First-principles data

| crystal | symmetry | case | method | remark | result | experiment |
|---|---|---|---|---|---|---|
| AgHV2O6 | No. 146 | - | B3LYP | - | computed smallest direct gap 2.445 eV | - |
| AlB3N4 | No. 44 | at a pressure of 0.5 GPa | PBE+D3(BJ) | - | first-shell B bond distance (max.) 1.568 Å; volumetric change -1.690 % | - |
| Ga3AlN4 | Pm | at 20 GPa | HSE06@PBE | - | computed band gap 4.47 eV | Ga3AlN4 (alloy, P63mc): band gap = 3.95 eV (film, 106 nm, 300 K, spectroscopic ellipsometry) |
| In2AlN3 | No. 164 | at a pressure of 2 GPa | GW (G₀W₀@PBE) | - | computed smallest direct gap 1.670 eV | - |
| K2RuCl3Br3 | No. 160 | +3% biaxial strain parallel to (0001) | PET-OMat-S (machine-learned potential) | - | cell volume per atom 31.3 A^3/atom | - |
| LaRu3Pb2 | No. 191 | - | SevenNet-l3i5 (machine-learned potential) | - | bulk modulus K 127 GPa | - |
| high quartz (silicon(IV) oxide) | - | - | DFT-r2SCAN | doubtful: it includes the strain energy of another functional's geometry | total energy with respect to the I4/mmm structure -8.59 meV atom⁻¹ | - |
| GeCSi6 | R3 | -1% biaxial strain in the (0001) plane | DFT-PBE | - | density of states N(E) averaged over approximately EF ± 0.2 eV 0.144 states/eV per atom; strain energy 1.944 meV atom⁻¹; half-trace of the in-plane stress tensor (compression negative) -1.880 GPa | - |
| NiAs-type titanium monosulphide | - | - | DFT-PBEsol | doubtful: it includes the strain energy of another functional's geometry | total energy with respect to the R-3m structure -100.4 meV atom⁻¹ | - |
| Al4NPSb2 | No. 160 | at a pressure of 2 GPa | DFT-r2SCAN | - | a 3.897 Å; lattice constant c 39.06 Å; D_calc 3.845 g/cc; average nearest-neighbor distance 2.286 Å; shortest center-to-vertex distance in the P coordination polyhedron 2.331 Å; first-shell P bond distance (max.) 2.393 Å | - |
| IrCoGe | No. 194 | at a pressure of 3 GPa | PET-MAD-S 1.6 (machine-learned potential) | - | cell volume per atom 12.6 A^3/atom | - |
| YCuOS | No. 25 | +2.4% biaxial strain parallel to (001) | MACE-MPA-0 (machine-learned potential) | - | minimum optical phonon frequency ω_min at the Γ point (imaginary modes negative) 91.01 cm-1 | - |